Calculated properties

MACE-MPA-0 (machine-learned potential) gives SnSi$_5$C$_6$ in P3m1, no. 156 (biaxial ε$_∥$ = -2.4%, (10$\bar{1}$0) plane) a total energy per atom referenced to zero strain of 19.01 meV atom⁻¹ and a mean in-plane stress (negative in compression) of -11.55 GPa.

GGA-PBE predicts that CsBi in P21/c has a length of lattice vector a of 15.80 Å, a b-axis lattice constant of 7.865 Å, a length of lattice vector c of 14.77 Å, a density of 5.371 g/cm^3, an avg. NN distance r$_{NN}$ of 3.491 Å and an angle β between the conventional lattice vectors a and c of 112.9 degrees.

PET-OMAD-S+D3(BJ) (machine-learned potential) predicts that BiSbSe$_3$ in R3m, no. 160 has a c$_{44}$ of 43.68 GPa and a ν$_{VRH}$ of 0.284.

GFN1-xTB (tight binding) predicts that SnGeC$_{14}$ in P$\bar{4}$m2, no. 115 (remark: without LO-TO splitting) has a highest phonon wavenumber at q = 0 (without LO–TO splitting) of 1299 cm^-1.

GGA-PBEsol gives Zr$_2$ScKO$_6$ in I$\bar{4}$2m, no. 121 a density of 4.769 g/cm^3, an avg. NN distance r$_{NN}$ of 2.152 Å, a length of lattice vector a of 5.529 Å, a length of lattice vector c of 8.258 Å and an average Zr-site bond length (6 nearest neighbors) of 2.083 Å.

GGA-PBEsol gives Al$_6$TaTi in P4/mmm, no. 123 (remark: without LO-TO splitting) a highest phonon wavenumber at q = 0 (without LO–TO splitting) of 356 cm^-1.

PET-MAD-S 1.6 (machine-learned potential) predicts that PbCd$_5$Te$_6$ in C2/m, no. 12 (remark: without LO-TO splitting) has a highest phonon wavenumber at q = 0 (without LO–TO splitting) of 123 cm^-1.

vdW-DF-C09 predicts that PbSn4Se5 in I4/mmm has an average volume per atom of 27.6 A^3/atom.

GGA-PBE predicts that cubic CsHgCl3 in Pm-3m (-0.75% uniaxial strain along [110]) has an average volume per atom of 31.4 A^3/atom. Measurements on unstrained CsHgCl3 (Pm-3m) find a volume of 32.20 Å³/atom (diffraction).

r²SCAN predicts that Ag5CuSn2 in Pm (+1.6% biaxial strain in the (001) plane) has an average volume per atom of 18.3 A^3/atom.

WC predicts that VTiBa$_2$S$_6$ in P$\bar{3}$m1, no. 164 (remark: doubtful) has a DOS near E$_F$ (about ±0.2 eV) of 0.301 states/eV per atom.

MACE-MPA-0 (machine-learned potential) predicts that Ta3TiVC5 in I4mm (+0.75% uniaxial strain along [001]) has an average volume per atom of 10.7 A^3/atom.

revPBE gives BiAg$_3$ in Pm$\bar{3}$m, no. 221 a DOS near E$_F$ (about ±0.2 eV) of 0.290 states/eV per atom and an average Fermi velocity of 10.81 10⁵ m/s.

PET-OMAD-S+D3(BJ) (machine-learned potential) predicts that Al$_2$GaAs$_3$ in P3m1, no. 156 (uniaxial [1$\bar{1}$00] strain of +1.6%, laterally clamped) has a total energy per atom referenced to zero strain of 2.184 meV atom⁻¹ and a longitudinal stress in uniaxial tension (+) or compression (−) of 1.974 GPa.

GGA-PBE gives Ta3VO8 in P2/m (-1% biaxial strain in the (001) plane) a length of lattice vector a of 4.786 Å, a b-axis lattice constant of 2.970 Å, a length of lattice vector c of 9.825 Å, a density of 8.584 g/cm^3, an avg. NN distance r$_{NN}$ of 1.989 Å and a distance from tantalum to the closest atom in its first coordination shell of 1.911 Å.

GGA-PBE gives Li$_5$AuCl$_6$ in R3, no. 146 (uniaxially strained by -1.2% along [0001]) (remark: doubtful) a harmonic mean of the directional hole effective masses of 2.594 m_e.

PBE+U predicts that V$_2$Mn$_3$O$_8$ in Cmce, no. 64 has a net spin moment of 0.39 μB per atom.

optB88-vdW gives AlScO$_3$ in R3c, no. 161 a computed E$_{gap}$ of 4.76 eV.

rigid-ion Morse (force field) gives MgZn2O3 in Cmc21 (-1.5% biaxial strain in the (001) plane) an average volume per atom of 11.7 A^3/atom.

PET-OMat-S (machine-learned potential) predicts that Co2OS in R3m (remark: doubtful: it relaxed to a cell whose proportions differ from the given one's by over 8%) has an incompressibility of 115 GPa.

GGA-PBE predicts that a freestanding sheet of Al$_2$SeS (keeping the Ga$_2$SeS lattice) has an avg. NN distance r$_{NN}$ of 2.414 Å, a separation of the outermost nuclei along the surface normal of 4.772 Å and an average Al-site bond length (4 nearest neighbors) of 2.458 Å.

GFN1-xTB (tight binding) gives GeSi4C5 in Imm2 (on the lattice of SnSi4C5) an average electron effective mass of 0.41 m_e.

PET-OMAD-S (machine-learned potential) gives moissanite-6H (SiC) (+1.6% biaxial (0001) strain at constant perpendicular cell length) a total energy per atom referenced to zero strain of 9.267 meV atom⁻¹ and a mean in-plane stress (negative in compression) of 8.680 GPa.

GGA-PBEsol predicts that Co$_7$Hf$_4$Ge$_6$ in Im$\bar{3}$m, no. 229 (external pressure of 2.5 GPa) has an average volume per atom of 13.5 A^3/atom.

GGA-PBEsol predicts that LaY2ScO6 in P3m1 (remark: doubtful) has a harmonic mean of the directional hole effective masses of 1.422 m_e.

LDA predicts that a freestanding sheet of Pb$_2$SSe has a length of lattice vector a of 4.207 Å, a b-axis lattice constant of 8.410 Å, an avg. NN distance r$_{NN}$ of 2.712 Å, a separation of the outermost nuclei along the surface normal of 2.839 Å, a distance from sulfur to the closest atom in its first coordination shell of 2.651 Å and a longest S–X distance (X = first-shell neighbor) of 2.930 Å.

GGA-PBEsol gives Ba3Hf2SnO9 in P4/mmm a harmonic mean of the directional hole effective masses of 1.277 m_e.

PET-OMAD-S (machine-learned potential) predicts that In$_2$CuLiTe$_4$ in I$\bar{4}$, no. 82 has an average volume per atom of 30.9 A^3/atom.

GGA-PBEsol predicts that BiGa$_3$Tl$_3$Li in P4mm, no. 99 (applied [110]–[001] shear of +3.6%) has an avg. NN distance r$_{NN}$ of 2.924 Å, a distance from bismuth to the closest atom in its first coordination shell of 3.013 Å and a longest Bi–X distance (X = first-shell neighbor) of 3.749 Å.

PET-OMat-S (machine-learned potential) predicts that calcite-type VBO$_3$ in R$\bar{3}$c, no. 167 has an average volume per atom of 9.4 A^3/atom. In the lab, it shows a volume of 8.64 Å³/atom (diffraction).

GGA-PBEsol gives HfSnO4 in P-4m2 (remark: doubtful) a lowest Γ-point phonon frequency excluding acoustic modes (imaginary reported as negative) of 37.42 cm^-1.

r²SCAN predicts that K2NiF4-type TiSr$_2$O$_4$ has a length of lattice vector a of 3.894 Å, a length of lattice vector c of 12.61 Å, a density of 4.985 g/cm^3 and an avg. NN distance r$_{NN}$ of 2.113 Å. In experiments on it, a = 3.886, c = 12.592 Å (tetragonal layered perovskite, reference powder diffraction card, X-ray diffraction) and the density is 4.7 g/cm³.